First-principles data

| Formula | Space group | Method | Remark | Result | measured |
|---|---|---|---|---|---|
| NbVSe₆ | #11 | r2SCAN+D4 | - | largest atomic moment 0.93 μB; magnetisation 0.00 T; size of the spin polarisation at Fermi level 0.00 %; lead of parallel spins over the best other order -37 meV per magnetic atom | - |
| MnFeF5 | C2/c | r2SCAN+U | - | largest atomic moment 4.13 μB; lead of parallel spins over the best other order -83.1 meV per magnetic atom | - |
| MnWO₄ | #109 | r2SCAN+U | - | largest atomic moment 4.06 μB; magnetisation 0.00 T; lead of parallel spins over the best other order -11.7 meV per magnetic atom | MnWO4 (P2/c): ordered moment = 4.6 μB (for Mn, at a low temperature, by neutron powder diffraction, on a polycrystal) |
| VPt₂Al₃ | #164 | r²SCAN | the magnetic order is undecided | largest atomic moment 2.14 μB; magnetisation 0.01 T; size of the spin polarisation at Fermi level 11 % | - |